rock-salt magnesium selenide by HSE06+D3 → volume 19.4 Å³/atom
trigonal scandium tellurate [P321, no. 150] by HSE06 hybrid DFT → volume 11.8 Å³/atom
orthorhombic LaAg10Zn2 [Fmmm, no. 69] by r2SCAN meta-GGA → volume 18.5 Å³/atom
SnVO4 [I41md] by r2SCAN meta-GGA → volume 10.9 Å³/atom
MnPd6Sb [P4/mmm] by r2SCAN meta-GGA → volume 15.6 Å³/atom
Hf3TiN2 [Amm2] by r2SCAN meta-GGA → volume 14.6 Å³/atom
orthorhombic Ta2NiRh5 [Pbam, no. 55] by r2SCAN meta-GGA → volume 14.1 Å³/atom
tetragonal FeCo4Ni4 [I4/mmm, no. 139] by r2SCAN meta-GGA → volume 10.7 Å³/atom
testibiopalladite (PdSbTe) by r2SCAN+rVV10 → volume 23.7 Å³/atom; vs measured: volume = 23.27 Å³/atom (diffraction)
tetragonal Hf2NbGe2 [P4/mbm, no. 127] by r2SCAN meta-GGA → volume 18.0 Å³/atom
alpha-strontium aluminate, spin-unpolarized by r2SCAN+rVV10 → volume 13.5 Å³/atom; vs measured: SrAl2O4 (P21): volume = 13.71 Å³/atom (diffraction)
rhombohedral Y2GeS [R-3m, no. 166] by r2SCAN meta-GGA → volume 23.6 Å³/atom